Calculated properties

| Crystal | Symmetry | Case | measured | Functional | Remark | Result |
|---|---|---|---|---|---|---|
| galena (lead sulfide) | - | - | Poisson's ratio = 0.27 (polycrystal, PECS sintered), longitudinal speed of sound = 3460 m/s (NaCl type), transverse speed of sound = 1840 m/s (cubic, 298 K), Debye temperature = 228 K | DFT-PBE | - | VRH Poisson's ratio 0.260; longitudinal wave speed cL in a polycrystal 3.573 km s⁻¹; transverse sound velocity vt of the polycrystalline aggregate 2.034 km s⁻¹; θD^el 224.2 K |
| wurtzite GaN | P63mc | - | volume = 11.52 Å³/atom (diffraction) | GFN1-xTB (tight binding) | - | atomic volume 13.0 Å³ per atom |
| ZnSiCl6 | R-3 | - | - | DFT-PBE | - | electron effective mass 0.53 m_e |
| La3TaO7 | Cmmm | - | - | SCAN | doubtful: it includes the strain energy of another functional's geometry | formation energy per atom -3.70 eV/atom |
| MgZnO2 | Pmn21 | uniaxially strained by +3% along [010] | MgZnO2 (alloy, P63mc): band gap = 4.5 eV (film) | PBE+D3(BJ) | - | theoretical band gap 1.80 eV |
| L12 PdCu3 | Pm-3m | - | PdCu3 (Fm-3m): Debye temperature = 323 K (calorimetric, disordered) | PW91 | - | VRH Poisson's ratio 0.360; longitudinal wave speed cL in a polycrystal 4.831 km s⁻¹; transverse sound velocity vt of the polycrystalline aggregate 2.260 km s⁻¹; θD^el 324.2 K |
| Si | I4/mmm | - | Si (Fd-3m): volume = 20.02 Å³/atom (298 K, diffraction) | DFT (LDA) | - | atomic volume 14.1 Å³ per atom |
| ZrTl | P4/nmm | - | - | LDA (VWN) | - | electronic density of states near the Fermi level (within about 0.2 eV) 1.211 states/eV per atom; avg. Fermi velocity vF 3.030 10⁵ m/s |
| Zr2Nb4C3N3 | P3m1 | - | - | DFT-PBE | - | mass density 7.675 g/cc; mean nearest-neighbour distance 2.227 Å; a 3.106 Å; c lattice constant 16.37 Å; average Zr-site bond length (6 nearest neighbors) 2.292 Å |
| MoSiC2 | P63mc | - | - | SevenNet-l3i5 (machine-learned potential) | - | c44 29.43 GPa |
| Sr2BiNbO6 | Pmm2 | - | - | DFT-PBEsol | - | longest Sr bond length in the first coordination shell 2.502 Å |
| CoAl7 | P-6m2 | - | - | DFT-PBE | - | electronic density of states near the Fermi level (within about 0.2 eV) 0.435 states/eV per atom; spin polarization near EF -10.95 %; largest local magnetic moment (spin contribution) 0.458 μ_B |
| In2GaNSb2 | P3m1 | - | - | PET-MAD-S 1.6 (machine-learned potential) | - | incompressibility 57 GPa |
| Sm2TiAlO6 | R-3 | - | - | SevenNet-0 (machine-learned potential) | - | formation energy per atom -3.22 eV/atom |
| Sc2AlBiO6 | R3 | R3 order with 38% unlike pairs | - | DFT-PBE | doubtful: it includes the strain energy of another functional's geometry | total energy with respect to the R3 configuration with 100% unlike-atom pairs -10.59 meV per atom |
| CSi3 | P-4m2 | strained +4.5% in shear between [100] and [001] | - | GFN1-xTB (tight binding) | - | electronic density of states at the Fermi level N(EF) 0.095 states/eV per atom; E_strained − E_unstrained 9.115 meV per atom; stress in shear 4.022 GPa |
| monoclinic NaOH | P21/m | +2.25% biaxial strain in the (010) plane | - | DFT-r2SCAN | - | electron effective mass 0.49 m_e |
| Rb2Ge2H5Br | P4/mmm | - | - | DFT-PBE | - | formation energy per atom -0.05 eV/atom |
| TaWTi6C8 | P2/m | - | - | LAK | - | electronic density of states near the Fermi level (within about 0.4 eV) 0.230 states/eV per atom |
| MnFePd3Ni3 | Pmmm | pressure: 3 GPa | - | DFT-PBEsol | - | electronic density of states near the Fermi level (within about 0.2 eV) 0.676 states/eV per atom; spin polarization near EF -36.52 %; largest local magnetic moment (spin contribution) 3.598 μ_B |
| Ga3PAs2 | P3m1 | strained +2.25% in shear between [1-100] and [0001] | - | DFT-PBEsol | - | E_strained − E_unstrained 1.446 meV per atom; stress in shear 0.946 GPa |
| HfNbS4 | - | freestanding sheet, uniaxially strained by +1.2% along a shortest lattice vector | - | DFT-PBEsol | - | lateral strain ε_lat (in-plane) -0.235 % |
| TiV4Si3 | I4/mcm | +1.2% biaxial strain in the (001) plane | - | DFT-PBE | doubtful: the average over energy may be far from the value at the Fermi level itself, and can even change the other way | electronic density of states near the Fermi level (within about 0.4 eV) 0.849 states/eV per atom |
| L12 TaRh3 | Pm-3m | - | - | MACE-MPA-0 (machine-learned potential) | - | incompressibility 283 GPa |
| BiGa2AlN4 | Pm | - | - | PET-OMAD-S+D3(BJ) (machine-learned potential) | - | formation energy per atom -0.40 eV/atom |
| Ni3SnPbS2 | R-3m | under biaxial strain of +3% in the (0001) plane, other dimensions fixed | - | DFT (LDA) | - | electronic density of states near the Fermi level (within about 0.2 eV) 0.486 states/eV per atom |
| Cd3Zn3Se2Te4 | P3m1 | uniaxially strained by +1% along [1-100] | - | DFT-PBE | - | E_strained − E_unstrained 0.416 meV per atom; σ (uniaxial, tension positive) 0.471 GPa |
| PdPtZn2 | P4/mmm | - | - | SevenNet-0 (machine-learned potential) | - | wavenumber of the lowest-lying optical phonon at the Brillouin zone centre (negative if imaginary) 81.20 cm-1 |
| Pb2MgSeTe2 | P3m1 | at 3 GPa | - | DFT (LDA) | - | a 4.221 Å; c lattice constant 10.48 Å; mass density 7.935 g/cc; mean nearest-neighbour distance 2.943 Å; average Mg-site bond length (6 nearest neighbors) 2.838 Å |
| V2Se5 | I4/mmm | - | - | LAK | - | electronic density of states near the Fermi level (within about 0.2 eV) 0.679 states/eV per atom |
| diopside (CaMgSi2O6) | C2/c | - | highest zone-centre phonon = 1074 cm⁻¹ (powder, FTIR absorption peak) | DFT-r2SCAN | without LO-TO splitting | ω_max(Γ) 1069 cm-1 |
| TiBiFe2O6 | C2/m | - | - | DFT-r2SCAN | not the ground state | electronic density of states near the Fermi level (within about 0.2 eV) 0.185 states/eV per atom; spin polarization near EF -53.36 %; largest local magnetic moment (spin contribution) 2.417 μ_B |